Computed values

Crystal  Symmetry  Theory  Volume [Å³/atom]  experiment
Ti3Si  I-4  r²SCAN  16.3  -
Ta2Nb10SnC4P7  P-6m2  r²SCAN  14.8  -
sulfurous anhydride (SO2)  Aea2  r²SCAN+rVV10  17.0  volume 18.45 Å³/atom (143 K, diffraction)
W7ReC8  P-6m2  r²SCAN  10.3  -
Ti2AlN  P4/nmm  r²SCAN  12.9  -
Rb2K2Ge9  I4mm  r²SCAN  32.0  -
Ta3C2  R-3m  r²SCAN  12.7  -
CuBeAlSi2S7  P31  r²SCAN  21.5  -
Ta2Ni2RuSi  Cmcm  r²SCAN  13.4  -
HfMoNiB2  Imm2  r²SCAN  11.1  -
NH4NaLi2Lu3Be2F17  R3  PBE0  11.6  -
ScHTe  P63/mmc  r²SCAN  16.9  -
Mn5Co4B2  I41/amd  r²SCAN  10.5  -
In3BrF2  Pn-3m  r²SCAN+rVV10  33.2  -
Hf(CN2)2  Pbcn  r²SCAN  16.2  -
Ti2PtBe2  P4/mbm  r²SCAN  12.6  -
Hf6ZnAl  Fm-3m  r²SCAN  19.9  -
CaRh2O4  Pnma  r²SCAN  10.8  volume 10.48 Å³/atom (diffraction)
TiFeSb  F-43m  r²SCAN  18.0  -
PbYTaO6  P2/c  r²SCAN  12.8  -
NaSc26Bi13  I4/mmm  r²SCAN+rVV10  24.3  -
TiTa2C  P4/nmm  PBEsol  14.2  -
titanium(IV) oxide (TiO2)  I4/mmm  r²SCAN  11.9  TiO2 (P42/mnm): volume 10.39 Å³/atom (diffraction)
NbW9  P4/mmm  r²SCAN  16.1  -